Compound  Symmetry  Case  Theory  Remark  Cell volume per atom [Å^3/atom]  experiment
rhombohedral CdZn₃SSe₃  R3m  +1% axial strain in the [11̄00] direction  r²SCAN  -  23.4  -
orthorhombic Ga₂B₂N₃As  Pmm2  at 2 GPa  rev-vdW-DF2  -  12.9  -
monoclinic Hg₄SSe₂Te  Cm  -  BLYP  -  33.8  -
rhombohedral Y₆MoO₁₂  R3̄  -  MACE-MPA-0 (machine-learned potential)  -  14.0  -
hexagonal Ge₃Si₃N₈  P6̄  -  r²SCAN  -  11.3  -
rock-salt SnSe  Fm-3m  +2% biaxial strain in the (001) plane  r²SCAN  -  28.0  unstrained SnSe (Fm-3m): volume 27.27 Å³/atom (diffraction)
orthorhombic TlGaAlSb₃  Imm2  -  SevenNet-0 (machine-learned potential)  -  33.1  -
orthorhombic FeCo₃  Pmmm  -  PBEsol  -  10.6  -
orthorhombic In₂GaSc₂Sb₅  Imm2  -  MACE-MPA-0 (machine-learned potential)  -  34.8  -
tetragonal Fe₃Pt  P4̄m2  -  SevenNet-l3i5 (machine-learned potential)  doubtful  13.1  Fe3Pt (Pm-3m): volume 12.97 Å³/atom (diffraction)
tetragonal HfO₂  -  +2% isotropic strain within the (001) plane  vdW-DF-cx  -  11.4  unstrained HfO2 (P21/c): volume 11.53 Å³/atom (diffraction)
SiO2  P6222  -  r²SCAN  -  13.6  volume 13.23 Å³/atom (diffraction)
trigonal MgCdSe₂  P3m1  -  PET-OMat-S (machine-learned potential)  -  28.4  -
cubic EuPtCu₁₂  Fm3̄c  -  PBE+U  -  14.6  -
SnSi3O8  Cmmm  +1.2% uniaxial strain along [100]  PBEsol  -  9.0  -
tetragonal NaMgSb  P4/nmm  -  r²SCAN  -  27.4  volume 27.57 Å³/atom (diffraction)
2H-CuGaO₂  -  -  PBE  -  11.6  CuGaO2 (R-3m): volume 11.32 Å³/atom (diffraction)
monoclinic La₄B₂N₅  C2/m  -  CHGNet 0.3.0 (machine-learned potential)  -  15.2  -
monoclinic Li₂TaNbO₆  C2  +1% isotropic strain within the (100) plane  SevenNet-l3i5 (machine-learned potential)  -  12.9  -
vacancy-ordered double perovskite Cs₂SnCl₆  Fm3̄m  +2.4% isotropic strain within the (001) plane  PET-OMat-S (machine-learned potential)  -  35.5  unstrained Cs2SnCl6 (Fm-3m): volume 30.97 Å³/atom (diffraction)
cubic Ba₂SrSO₆  Fm3̄m  -  r²SCAN  -  13.7  -
B2 PdMn  Pm-3m  -  MACE-MPA-0 (machine-learned potential)  not the ground state  15.2  volume 15.63 Å³/atom (diffraction)
rhombohedral Cd₂GeSiO₆  R3  +2.4% axial strain in the [0001] direction  PBEsol  -  11.0  -
Sr2CuO4  I4/mmm  +1.5% uniaxial strain along [001]  vdW-DF  -  14.2  -